DFT results

Calculations on In₂GaN₃ (P3̄m1, trigonal) with GW (G0W0@HSE06) yield a calculated smallest valence-to-conduction band gap at the same k-point of 1.730 eV. With DD-RSH-CAM+SOC, we obtain for ZrSe₂Br₂ (C2/m, monoclinic) (-3.6% equibiaxial strain in (001), other strain components zero) a calculated smallest valence-to-conduction band gap at the same k-point of 2.407 eV. With DD-r2SCANH, we obtain for CdN₆ (C2, monoclinic) (under 5 GPa pressure) a calculated smallest valence-to-conduction band gap at the same k-point of 3.836 eV. With hybrid DFT (HSE06), we obtain for Cs3SeO4H (P-43m) a calculated smallest valence-to-conduction band gap at the same k-point of 3.888 eV. Calculations on AgZn₃InS₅ (P1, triclinic) (under 4 GPa pressure) with optB88-vdW yield a calculated smallest valence-to-conduction band gap at the same k-point of 1.357 eV. Calculations on Cd₂ZnSeTe₂ (I4̄m2, tetragonal) with DFT-PBEsol yield a calculated smallest valence-to-conduction band gap at the same k-point of 0.571 eV. With RS-DDH, we obtain for In2Se2BrI (Cm) a calculated smallest valence-to-conduction band gap at the same k-point of 2.832 eV. Calculations on AlB₂N₃ (I4̄m2, tetragonal) (under biaxial strain of -0.5% in the (001) plane) with DFT-PBEsol yield a calculated smallest valence-to-conduction band gap at the same k-point of 3.473 eV. With hybrid DFT (HSE06), we obtain for Ag₂CaSnSe₄ (I4̄2m, tetragonal) a calculated smallest valence-to-conduction band gap at the same k-point of 1.578 eV and a hole effective mass mh* harmonically averaged over directions of 0.460 m_e. Calculations on strontium titanate (SrTiO₃) (P2₁/m, monoclinic) (+1.5% [001] uniaxial strain) with hybrid DFT (HSE06) yield a calculated smallest valence-to-conduction band gap at the same k-point of 5.908 eV. In experiments on unstrained SrTiO3 (cubic perovskite, Pm-3m), the smallest direct gap is 3.77 eV (single crystal, 300 K, spectroscopic ellipsometry). Calculations on ordered Sn₀.₂₅Si₀.₇₅ (P4̄m2, tetragonal) (-3% [100] uniaxial strain) with hybrid DFT (HSE06) yield a calculated smallest valence-to-conduction band gap at the same k-point of 0.702 eV. Calculations on Ga₂Sc₂AlN₅ (R3m, rhombohedral) with DFT (r2SCAN) yield a calculated smallest valence-to-conduction band gap at the same k-point of 1.803 eV.